Computed values

Within r²SCAN, neutral Ti on the W site in Ti3WC2 in Ima2, orthorhombic (supercell size: 24 atoms) is found to have a density of states within about 0.4 eV of the Fermi level of 0.593 states/eV per atom.

The (11-20) surface of AlBN2 in R3m, rhombohedral (film thickness 8.5 Å) was studied in r²SCAN, where its electron affinity equals 2.17 eV.

In experiments on Lu2O3 (I213), the volume is 13.94 Å³/atom (diffraction). hexagonal Lu2O3 was studied in SevenNet-l3i5 (machine-learned potential), where its volume equals 12.7 Å³ per atom.

The (110) surface of CsCl-type RuSi in Pm-3m, cubic (film thickness 12.4 Å) was studied in GGA-PBEsol, where its density of states within about 0.2 eV of the Fermi level equals 0.281 states/eV per atom.

Within GGA-PBEsol, ordered Cd0.5Zn0.5Te0.75Se0.25 in R3m, rhombohedral is found to have a formation energy of -0.42 eV per atom.

Within GGA-PBEsol, the (010) surface of CaBAs in C2/m, monoclinic (film thickness 7.1 Å) (remark: doubtful: the cells may differ in a second way, such as a distortion that only some of them made, so their differences needn't come from the stated change) is found to have a surface energy of -0.99 J/m².

The (010) surface of ordered In0.5Al0.5P0.25As0.75 in Cm, monoclinic (film thickness 4.1 Å) was studied in GGA-PBEsol, where its electron affinity equals 3.73 eV.

Within r²SCAN+SOC, a sheet of 1T-TiSSe in P3m1 (2 layers) is found to have a theoretical band gap of 0.00 eV.

The (11-20) surface of RbLaO2 in R-3m, rhombohedral (film thickness 7.5 Å) was studied in r²SCAN, where its theoretical smallest direct gap equals 2.579 eV.

A sheet of 3R-GaSe (1-layer slab) was studied in PBE+D3(BJ), where its formation energy equals -0.51 eV per atom.

A (100) film of ZrO2 (about 8 Å thick) was studied in MS2, where its electron affinity equals 3.53 eV.

The (100) surface of ordered SrZr0.5Ti0.5O3 in I4/m, tetragonal (film thickness 8.3 Å) was studied in SevenNet-0 (machine-learned potential), where its surface energy equals 0.95 J/m².

The (11-20) surface of ScNbC2 in R-3m, rhombohedral (film thickness 6.3 Å) was studied in GGA-PBEsol (remark: doubtful), where its density of states within about 0.2 eV of the Fermi level equals 0.191 states/eV per atom.

A neutral vacant N site (site 7 of 8) in ScB7N8 in Cm, monoclinic (supercell size: 48 atoms) was studied in r²SCAN (remark: doubtful), where its theoretical widest gap near the Fermi level equals 0.674 eV.

Within GGA-PBE, a neutral O vacancy in Si2COS in Cc (30-atom cell, from the pure elements) (remark: doubtful: it includes the strain energy of another functional's geometry) is found to have a formation energy of 4.80 eV.

Within GGA-PBEsol, the (111) surface of L12 CuNi3 (film thickness 4.0 Å) is found to have a surface energy of 2.12 J/m².

Within SCAN, a sheet of GaTe in R3m (4 layers) (remark: doubtful) is found to have an electron affinity of 4.22 eV.

Within GGA-PBE, N at the O position (site 1 of 3) in ordered PbZr0.5Ti0.5O3 in I4mm, tetragonal (16.7% N doping) is found to have a theoretical widest gap near the Fermi level of 1.633 eV and a theoretical gap between filled and empty levels of 0.000 eV.

The (11-20) surface of ordered In0.5Al0.5P0.5As0.5 in P3m1, trigonal (film thickness 8.1 Å) was studied in PBE+D3, where its ionization potential equals 5.40 eV.

Within PBE+D3, Sb at a substitutional site in a sheet of P (in-plane strain εxx = εyy = +0.8%, 12.5% Sb) (remark: doubtful) is found to have an ionization potential of 4.68 eV.

Within RPBE, Ag2CuSn in Pmmn, orthorhombic is found to have a density of states within about 0.2 eV of the Fermi level of 0.299 states/eV per atom.

Within LDA, neutral Cu on the W site in TaWCo3Cu in R3m, rhombohedral (supercell size: 24 atoms) is found to have a density of states within about 0.4 eV of the Fermi level of 1.217 states/eV per atom.

Within PBE+D4, Li2Zn in R3m, rhombohedral is found to have a volume of 16.2 Å³ per atom.

Within r²SCAN, the (010) surface of Sc3InAlN5 in Imm2 (9.0 Å film) is found to have a mean distance to the nearest neighbour of 2.163 Å, a distance between the film's outermost nuclei of 6.874 Å and a shortest distance between two atoms of 2.042 Å.